Simulation summary

In experiments on SrTe (Fm-3m), the smallest direct gap is 3.6 eV (optical spectroscopy).
Q: What does GW (G0W0 from PBE) give for rock-salt SrTe?
A: The computed band gap is 2.71 eV.

Q: What does MACE-MPA-0 (machine-learned potential) give for fluorite-type PtGa2 [#225]?
A: The bulk modulus is 90 GPa.

Task: estimate the r2SCAN result for Pt3Cd [#221].
Answer: volume 16.1 Å³ per atom

Q: What does PBEsol give for LuRu [#221]?
A: The bulk modulus is 142 GPa.

Q: What does PBEsol give for TaTiC2 [P4/mmm] (remark: doubtful)?
A: The density of states within about 0.4 eV of the Fermi level is 0.292 states/eV per atom.

As measured, unstrained CdTe (F-43m) has a band gap of 1.56 eV (bulk).
Q: What does PBE give for zinc-blende CdTe [F-43m] (-3% uniaxial strain along [111])?
A: The computed smallest direct gap is 0.661 eV.

Q: What does PET-OMAD-S (machine-learned potential) give for TaTi3C4 [#221]?
A: The shear modulus (Hill average) is 173.3 GPa, the Young's modulus (Hill average) is 425.1 GPa, the highest zone-centre vibration of the computed cell is 663.9 cm⁻¹, the energy of mixing from TaC and TiC in the Fm-3m structure is -64.21 meV/atom, the Poisson's ratio (Hill average) is 0.227 and the longitudinal speed of sound in a polycrystal is 8.025 km/s.

Experiment gives SiC (4H, P63mc) a thermal conductivity of 345 W/(m K) (single crystal, along c, 300 K, semi-insulating). Experiment gives SiC (phase not stated) a thermal conductivity of 4.9 W/(cm K) (substrate). Experiment gives SiC (α, P63mc) a thermal conductivity of 490 W/(m K) (in the basal plane).
Q: What does PET-OMAD-S (machine-learned potential) give for SiC [P3m1]?
A: The mean lattice thermal conductivity at 300 K is 303.0 W/(m K), the lattice thermal conductivity across the c axis at 300 K is 344.6 W/(m K), the lattice thermal conductivity along the c axis at 300 K is 220.0 W/(m K) and the mean lattice thermal conductivity at 300 K with a single isotope of each element is 339.9 W/(m K).